Calculations on Ag3CuS2 [I41/amd] with MS2 yield a lattice parameter a of 8.256 Å and a lattice parameter c of 12.376 Å. Experimentally, Ag3CuS2 (I41/amd) has a = 8.673, c = 11.756 Å (jalpaite).
With PBE+D3, we obtain for RbCoF3 [Pm-3m] a lattice parameter a of 4.145 Å. Measurements on it find a = 4.141 Å (cubic perovskite, 298 K).
With r2SCAN, we obtain for UB4 [P4/mbm, tetragonal] a lattice parameter a of 7.096 Å and a lattice parameter c of 4.013 Å. As measured, UB4 (P4/mbm) has a = 7.066, c = 3.97 Å (tetragonal, X-ray diffraction).
With revPBE, we obtain for rock-salt YbS [Fm-3m] a lattice parameter a of 5.648 Å. Experimentally, YbS (Fm-3m) has a = 5.696 Å (cubic).
Calculations on β-MnB with optB88-vdW yield a lattice parameter a of 5.460 Å, a lattice parameter b of 2.978 Å and a lattice parameter c of 4.113 Å. Experiment gives MnB (Pnma) a = 5.539, b = 2.962, c = 4.127 Å (single crystal, 295 K, single-crystal X-ray diffraction, on the paper's own axes).
Calculations on In4Se3 [Pnnm, orthorhombic] with SCAN yield a lattice parameter a of 12.434 Å, a lattice parameter b of 15.645 Å and a lattice parameter c of 4.096 Å. When In4Se3 (Pnnm) is measured, a = 12.308 Å (single crystal, single-crystal X-ray diffraction, on the paper's own axes).
With B3LYP, we obtain for stannite Cu2ZnSnSe4 a lattice parameter a of 5.810 Å and a lattice parameter c of 11.712 Å. When it is measured, a = 5.681, c = 11.34 Å (stannite, 300 K).
Calculations on CoP2 [P21/c, monoclinic] with revTPSS yield a lattice parameter a of 5.485 Å, a lattice parameter b of 5.497 Å, a lattice parameter c of 5.562 Å and an angle between the a and c axes of 115.01 degrees. Experimentally, CoP2 (P21/c) has a = 5.55, b = 5.54, c = 5.61 Å (powder, on the paper's own axes).
Calculations on Zn2MoO4(SeO3) [P21, monoclinic] with PBEsol yield a lattice parameter a of 5.133 Å, a lattice parameter b of 8.373 Å, a lattice parameter c of 7.219 Å and an angle between the a and c axes of 99.48 degrees.
Calculations on Ce3Ga3Ge2O10S3 [P-62c, hexagonal] with rVV10 yield a lattice parameter a of 10.229 Å and a lattice parameter c of 7.457 Å.
Calculations on half-Heusler TiCoSb with MS2 yield a lattice parameter a of 5.834 Å. In the lab, it shows a = 5.883 Å (C1b half-Heusler, X-ray powder diffraction).
With HSE06, we obtain for Ag6Mo10O33 [P-1, triclinic] (remark: it relaxed far from the starting structure) a lattice parameter a of 7.542 Å, a lattice parameter b of 8.530 Å, a lattice parameter c of 11.592 Å, an α of 87.88 degrees, an angle between the a and c axes of 76.45 degrees and a γ of 76.84 degrees.